titanium orthosilicate (TiSiO₄) (#82), (001) in-plane biaxial strain of +2%; DFT-PBEsol (remark: without LO-TO splitting); highest zone-center phonon frequency: 1055 cm-1
CsInBr₂ (#166); PET-OMAD-S (machine-learned potential) (remark: without LO-TO splitting); highest zone-center phonon frequency: 87 cm-1
Pt₃Ga (#221), in the Pt₃Sn lattice; DFT-HSE06 (remark: without LO-TO splitting); highest zone-center phonon frequency: 158 cm-1
LaInSb2Te6 (Imm2); SevenNet-l3i5 (machine-learned potential) (remark: without LO-TO splitting); highest zone-center phonon frequency: 136 cm-1
TaPt₂Ag (#123); DFT-PBEsol (remark: without LO-TO splitting); highest zone-center phonon frequency: 190 cm-1
MgHg2Se2Te (Cmc21); DFT-PBEsol (remark: without LO-TO splitting); highest zone-center phonon frequency: 275 cm-1
SiO2 (I-42d), +2% uniaxial strain along [110]; DFT-r2SCAN (remark: without LO-TO splitting); highest zone-center phonon frequency: 1138 cm-1; vs measured: unstrained SiO2 (rutile (stishovite), P42/mnm): highest zone-centre phonon 967 cm⁻¹ (Raman scattering)
Sn₂Zn₂SSe₃ (#160); DFT-r2SCAN (remark: without LO-TO splitting); highest zone-center phonon frequency: 293 cm-1